Calculated properties

Task: estimate the r²SCAN result for LiPd2Sn2 (P4/nmm) (remark: doubtful: it includes the strain energy of another functional's geometry).
Answer: energy of formation -0.4 eV/atom

Q: What does GGA-PBEsol give for hexagonal Ni2In (P63/mmc)?
A: The energy of formation is 0.0 eV/atom.

Q: What does PBE+SOC give for B2 NbRu (Pm-3m, No. 221)?
A: The energy of formation is -0.1 eV/atom.

Q: What does GGA-PBE give for 4H-SiC (P63mc) (started as P63mc)?
A: The energy of formation is -0.2 eV/atom.
Experimentally, it has a formation enthalpy of -66.6 kJ/mol (4H).

Task: estimate the GGA-PBE result for NbZr3O8 (Pmmm, No. 47) (remark: doubtful: it includes the strain energy of another functional's geometry).
Answer: energy of formation -3.1 eV/atom

Q: What does GGA-PBEsol give for Ga2InPSb2 (P3m1, No. 156)?
A: The energy of formation is -0.1 eV/atom.

Q: What does rSCAN give for Ni2CuSn (Fm-3m)?
A: The energy of formation is -0.1 eV/atom.

Task: estimate the GGA-PBEsol result for CaPb2AsBi (P3m1, No. 156).
Answer: energy of formation -0.3 eV/atom

Q: What does MACE-MPA-0+D3(BJ) (machine-learned potential) give for GaSc2N3 (P-3m1, No. 164)?
A: The energy of formation is -1.5 eV/atom.

Task: estimate the GGA-PBE result for Cu3Co (P4/mmm, No. 123).
Answer: energy of formation 0.2 eV/atom

Task: estimate the GGA-PBEsol result for lead tin fluoride (R-3m, No. 166).
Answer: energy of formation -2.2 eV/atom

Task: estimate the BLYP result for α-VSO5 (FM spin arrangement) (remark: doubtful: it includes the strain energy of another functional's geometry).
Answer: energy of formation -1.6 eV/atom
Experimentally, VSO5 (phase not stated) has a formation enthalpy of -312.5 kcal/mol, or -1.936 eV/atom (298 K).

Q: What does LDA give for Ba3Y2O6 (I4/mmm, No. 139) (remark: doubtful: it includes the strain energy of another functional's geometry)?
A: The energy of formation is -3.3 eV/atom.

Q: What does GGA-PBE give for ZrTa2NbN4 (Cmmm, No. 65)?
A: The energy of formation is -1.1 eV/atom.

Q: What does PET-OMat-S (machine-learned potential) give for Cu2NiAl (F-43m, No. 216)?
A: The energy of formation is -0.3 eV/atom.

Task: estimate the RPBE result for Co3NiCu2 (Cm) (remark: doubtful: it includes the strain energy of another functional's geometry).
Answer: energy of formation 0.1 eV/atom

Q: What does PET-OMAD-S (machine-learned potential) give for germanium diselenide (Pa-3, No. 205) (remark: doubtful: it includes the strain energy of another functional's geometry)?
A: The energy of formation is -0.1 eV/atom.
In the lab, GeSe2 (P21/c) shows a formation enthalpy of -102 kJ/mol (by combustion calorimetry in fluorine).

Q: What does GGA-PBE give for KCoO4 (I41/a)?
A: The energy of formation is -0.7 eV/atom.

Task: estimate the GGA-PBE result for Li2Ga (P63/mmc, No. 194).
Answer: energy of formation -0.2 eV/atom
Measurements on Li2Ga (Cmcm) find a formation enthalpy of -73.8 kJ/mol (by direct reaction calorimetry).

Task: estimate the GGA-PBE result for AlGa3O6 (R3, No. 146).
Answer: energy of formation -2.1 eV/atom

Q: What does GGA-PBE give for AlSbFe2O6 (R3, No. 146) (remark: doubtful: it includes the strain energy of another functional's geometry)?
A: The energy of formation is -1.6 eV/atom.

Task: estimate the PBE+D3(BJ) result for Cd2SeTe (P-4m2, No. 115) (remark: doubtful: it includes the strain energy of another functional's geometry).
Answer: energy of formation -0.4 eV/atom

Task: estimate the GGA-PBEsol result for ZrAlMo4N6 (P-3m1, No. 164).
Answer: energy of formation -0.8 eV/atom

Q: What does GGA-PBEsol give for Pb2HgCl6 (I4/mmm, No. 139)?
A: The energy of formation is -0.8 eV/atom.